Calculated properties

Q: What does LDA give for a (001) slab of AlGaP2 (Pmmn) (film 21.6 angstroms in thickness)?
A: The E_surf is 0.8 J/m².

Task: estimate the PET-MAD-S 1.6 (machine-learned potential) result for ThPd (Pnma).
Answer: atomic volume 24 Å3/atom
When it is measured, the volume is 24.25 Å³/atom (diffraction).

Q: What does r2SCAN give for a (0001) slab of Mn3Sn (P6_3/mmc) (film 4.3 angstroms in thickness) (remark: doubtful: it includes the strain energy of another functional's geometry)?
A: The E_surf is 0.8 J/m².

Task: estimate the r²SCAN+rVV10 result for WMoSe2Te2 (Pm).
Answer: electronic DOS in a window of about ±0.4 eV centered on the Fermi energy 0.241 states/eV per atom

Q: What does r2SCAN give for a (110) slab of W4Mo3 (I4/mmm) (film 8.9 angstroms in thickness)?
A: The electron work function is 4.8 eV.

Q: What does PBEsol give for a neutral K vacancy (VK) in K2TaNbO6 (Fm-3m) (40-atom cell, chemical potentials of the pure elements)?
A: The energy of formation is 4.4 eV.

Q: What does PBE+D4 give for a neutral Al self-interstitial (Al_i) in GaAl4As5 (Imm2) (30-atom cell, chemical potentials of the pure elements) (remark: doubtful: it includes the strain energy of another functional's geometry)?
A: The energy of formation is 3.2 eV.

Q: What does LDA give for a (010) slab of AlBN2 (Cm) (film 6.8 angstroms in thickness)?
A: The electron affinity χ is 2.9 eV.

Q: What does r2SCAN give for a neutral S vacancy (VS) in Cd3SSeTe (P3m1) (cell size N_atoms = 24)?
A: The avg. 1NN radial relaxation around the defect (+ outward, − inward) is -0.216 Å and the largest host-atom relaxation distance is 0.960 Å.

Task: estimate the RPBE result for Pt substituting for Li in Li2PNO6 (R32) (25% Pt).
Answer: total spin magnetic moment of the cell 1.069 μ_B and highest spin moment of any atom 0.927 μ_B

Task: estimate the PBE result for a neutral Cs self-interstitial (Cs_i) in Cs3BiSbBr9 (P3m1) (cell size N_atoms = 28).
Answer: largest host-atom relaxation distance 1.450 Å

Task: estimate the PBEsol result for a neutral C vacancy in Ta4CN (P-3m1) (24-atom cell).
Answer: electronic DOS in a window of about ±0.4 eV centered on the Fermi energy 0.465 states/eV per atom

Q: What does PBE+D3 give for the (001) surface of KF (Fm-3m) (5.4 Å film)?
A: The E_surf is 0.3 J/m².

Task: estimate the revPBE result for a (001) slab of orthorhombic CoP (film 8.2 angstroms in thickness).
Answer: electron work function 5.0 eV

Task: estimate the PBE result for Mg3Hg3Se5S (Cm).
Answer: calculated density 5.422 g/cm³, average nearest-neighbor distance ⟨d_NN⟩ 2.580 Å, a 7.480 Å, b 12.96 Å, cell length c 7.392 Å and conventional-cell β 109.7 deg

Q: What does PBEsol give for a (010) slab of CoAg2Cu (C2/m) (film 6.7 angstroms in thickness)?
A: The magnetic moment is 0.4 μ_B/atom.